Compound, Space group, Case, Functional, Remark, Result, experiment
Au1 Fe1 Pd6, P4/mmm, -, MACE-MPA-0 (machine-learned potential), without LO-TO splitting, highest-frequency Γ mode without LO–TO splitting 204 cm^-1, -
M'-YTaO4, P2/c, +1.2% biaxial strain in the (010) plane, DFT-PBEsol, -, unit-cell parameter a 5.166 angstrom; b lattice parameter 5.360 angstrom; lattice parameter c 5.350 angstrom; density 7.536 g/cc; mean distance to the closest neighbouring atom 1.987 angstrom; shortest bond length from Ta to its first coordination sphere 1.879 angstrom, "YTaO4 (M' monoclinic, P2/c): density = 7.55 g/cm³ (lightly doped phosphor); YTaO4 (P2/c): a = 5.109, c = 5.296 Å (powder, synchrotron X-ray diffraction, on the paper's own axes)"
AlSb (aluminum antimonide), -, "+3% biaxial strain in the (111) plane, other dimensions held", DFT-PBEsol, doubtful, static dielectric constant κ 14.5, unstrained AlSb (F-43m): static permittivity = 12.04
GeSiO4, I41md, +0.5% uniaxial strain along [110], DFT-PBEsol, -, unit-cell parameter a 6.104 angstrom; lattice parameter c 5.572 angstrom; density 5.270 g/cc; mean distance to the closest neighbouring atom 1.790 angstrom; shortest bond length from Si to its first coordination sphere 1.767 angstrom; largest Si–ligand distance in the first coordination shell 1.864 angstrom, -
PbTiO3, Amm2, -, DFT (LDA), doubtful: it includes the strain energy of another functional's geometry, E_f -2.58 eV per atom, "PbTiO3 (distorted CaTiO3 type, P4mm): formation enthalpy = -286.5 kcal/mol (298 K)"
Ge1 Si4 Sn3, P2, +2% uniaxial strain along [010], DFT (r2SCAN), -, density of states within about 0.2 eV of the Fermi energy 0.018 states/eV per atom; strain energy 2.721 meV atom⁻¹; tension-positive uniaxial stress 1.780 GPa, -
Ga5P4As, I-4, -, DFT-PBEsol, -, bulk modulus 82 GPa, -
Pt3Ni4, Cm, spins ferromagnetic, DFT (LDA), -, density of states within about 0.4 eV of the Fermi energy 1.537 states/eV per atom; spin polarization near the Fermi level -47.13 %; maximum spin magnetic moment on a single atom 0.801 μB, -
CdZn3SSe3, R3m, +1% uniaxial strain along [1-100], DFT (r2SCAN), -, atomic volume 23.4 Å3/atom, -
Au1 Cl6 Na2 Y1, Fm-3m, -, DFT-PBE, -, electron effective mass 0.39 m_e, -
vacancy-ordered double perovskite rubidium hexabromoplatinate, -, on the lattice of K2PtBr6, GLLB-SC, doubtful, hole effective mass (harmonic mean over directions) 1.348 m_e, -
Hg2O (mercurous oxide), Pn-3m, at 2 GPa, DFT (r2SCAN), -, atomic volume 22.5 Å3/atom, -
Cr2 Li3 O13 Ti4, C2/m, -, DFT (r2SCAN), -, magnetization M 0.23 μB/atom, -
Ga4 O9 V2, Pbam, -, DFT (r2SCAN), -, magnetization M 0.27 μB/atom, -
Cd3 Hg1 S6 Zn2, Cm, +2.4% uniaxial strain along [100], SCAN, -, calculated lowest direct band-gap energy E_dir 1.194 eV, -
Al1 Lu2 N4 Y1, R3m, -, SevenNet-l3i5 (machine-learned potential), without LO-TO splitting, highest-frequency Γ mode without LO–TO splitting 636 cm^-1, -
Re1 Te4 W1, P-6m2, -, DFT (LDA), -, atomic volume 23.9 Å3/atom, -
In2Ga2AsSb3, R3m, -, DFT (r2SCAN), doubtful: it includes the strain energy of another functional's geometry, E_f -0.26 eV per atom, -
Cd2SSe, Cm, -, Stillinger-Weber (force field), -, atomic volume 26.2 Å3/atom, -
TiB, Pnma, +1% biaxial strain in the (001) plane, DFT (LDA), -, density of states within about 0.2 eV of the Fermi energy 0.506 states/eV per atom; strain energy 2.883 meV atom⁻¹; avg. in-plane stress (+ = tension) 5.511 GPa, -
Cd2 Cl6 Zn1, P-3m1, "+4.5% uniaxial strain along [11-20], other dimensions held", PBE+D3(BJ), -, strain energy 6.588 meV atom⁻¹; tension-positive uniaxial stress 1.917 GPa, -
Fe6 Ga1 Sn1, P-6m2, spins alternating (0001) planes, DFT-PBE, doubtful: it includes the strain energy of another functional's geometry, ΔE relative to the FM-initialized calculation 174.6 meV per Fe atom, -
Nb2C (niobium subcarbide), Fd-3m, -, DFT-PBEsol, -, E_f -0.46 eV per atom, Nb2C (cph metal sublattice): formation enthalpy = -195 kJ/mol (298 K)
tetragonal YOCl, P4/nmm, +3% biaxial strain in the (110) plane, DFT-PBE, -, "wavenumber of the lowest-lying optical phonon at the Brillouin zone centre (negative if imaginary) 52.33 cm^-1; orientationally averaged electronic relative permittivity ε_r,∞ 4.157; direction-averaged n(0) 2.039", -